Computed values

In$_2$SnSe$_4$ (space group C2/m) was studied in HSE06, where its calculated band gap equals 0.14 eV.

Within HSE06, K4AmO4 (space group C2/m) is found to have a calculated band gap of 1.47 eV.

LaMo$_2$F$_{11}$ (space group Ibam) was studied in HSE06, where its calculated band gap equals 2.88 eV.

LaAg(SO4)2 (space group P-1) was studied in HSE06, where its calculated band gap equals 5.96 eV.

Within HSE06, Mg$_3$BiSb (space group P3m1) is found to have a calculated band gap of 0.43 eV.

Within HSE06, Mg$_3$HgBr$_8$ (space group R-3m) is found to have a calculated band gap of 2.84 eV.

Ba$_2$PbPuS$_5$ (space group Cmc2$_1$) was studied in r2SCAN+rVV10, where its calculated band gap equals 0.00 eV.

Within HSE06, Ca2MnAlO6 (space group P21/c) is found to have a calculated band gap of 0.00 eV.

Within HSE06, RbGaBP$_2$O$_8$(OH) (space group P2$_1$/c) is found to have a calculated band gap of 6.90 eV.

FrMnCl$_3$ (space group P6$_3$/mmc) was studied in HSE06, where its calculated band gap equals 5.37 eV.

Within HSE06, Na$_6$WN$_4$ (space group P6$_3$mc) is found to have a calculated band gap of 2.68 eV.

Within HSE06, Cs$_2$TiTeS$_2$ (space group Cmcm) is found to have a calculated band gap of 1.81 eV.

Ag$_2$MoO$_4$ (space group Fd-3m) was studied in HSE06, where its calculated band gap equals 3.60 eV. As measured, Ag2MoO4 (Fd-3m) has an optical gap of 3.38 eV (the highest of five samples, the lowest being 3.30 eV, at an unstated temperature, by diffuse reflectance, on a powder).

TiSnO$_3$ (space group P2$_1$/m) was studied in HSE06, where its calculated band gap equals 3.09 eV. Measurements on TiSnO3 (R-3) find a band gap of 1.82 eV (powder, diffuse reflectance).

ScPtZn$_4$ (space group Pmma) was studied in r2SCAN, where its calculated band gap equals 0.00 eV.

Within HSE06, In$_3$Bi (space group P4/mmm) is found to have a calculated band gap of 0.00 eV.